We ran LAK on fluorite-type PtAl2 in No. 225 and found that its volume is 17.3 A^3/atom. In experiments on it, the volume is 17.20 Å³/atom (diffraction).
We ran r²SCANh on SnGe2N4 in No. 74 and found that its computed minimum direct energy gap is 1.898 eV.
We ran HSE06 on Ca4OS3 in No. 31 and found that its longest O bond length in the first coordination shell is 2.337 Å.
When InBiO2 in No. 194 (biaxial ε∥ = -3.6%, (11-20) plane) is calculated with HSE06, the frequency of the lowest Γ-point optical mode (negative values denote imaginary frequencies) is 28.76 cm⁻¹.